Within GGA-PBE, TbPd2Zn in Fm-3m (remark: 4f moments left out) is found to have a net magnetic moment μ of 0.00 μ_B/atom.

orthorhombic Ba$_{2}$BiInS$_{5}$ in Cmc2$_{1}$ was studied in r²SCAN, where its net magnetic moment μ equals 0.00 μ_B/atom.

Within HSEsol, triclinic NbS$_{4}$ in P$\bar{1}$ is found to have a net magnetic moment μ of 0.00 μ_B/atom.

trigonal AgIrP$_{2}$Se$_{6}$ in P$\bar{3}$1c was studied in r2SCAN+rVV10, where its net magnetic moment μ equals 0.00 μ_B/atom.

cubic Ba$_{4}$Fe$_{3}$PtO$_{12}$ in Im$\bar{3}$ was studied in GGA-PBE, where its net magnetic moment μ equals 0.60 μ_B/atom.

orthorhombic CaPtGa in Pnma was studied in r²SCAN, where its net magnetic moment μ equals 0.00 μ_B/atom.

cubic ReF$_{3}$ in Pm$\bar{3}$m was studied in r2SCAN+rVV10, where its net magnetic moment μ equals 0.50 μ_B/atom.

CaCu4Ge2 in I4/mcm was studied in r²SCAN, where its net magnetic moment μ equals 0.00 μ_B/atom.

Within GGA-PBE, hexagonal TbMg$_{2}$ in P6/mmm (remark: 4f moments left out) is found to have a net magnetic moment μ of 0.00 μ_B/atom.

Within r²SCAN, tetragonal ScCo$_{2}$C$_{2}$ in I4/mmm is found to have a net magnetic moment μ of 0.00 μ_B/atom.

Within r²SCAN, tetragonal Ba$_{5}$Mn$_{2}$Sn$_{2}$Te$_{3}$ in I4/mmm is found to have a net magnetic moment μ of 0.00 μ_B/atom.

In experiments on UCoAs2 (P4/nmm), the net moment is 0.45 μB/atom (roughly). Within GGA-PBE, tetragonal UCoAs$_{2}$ in P4/nmm is found to have a net magnetic moment μ of 0.00 μ_B/atom.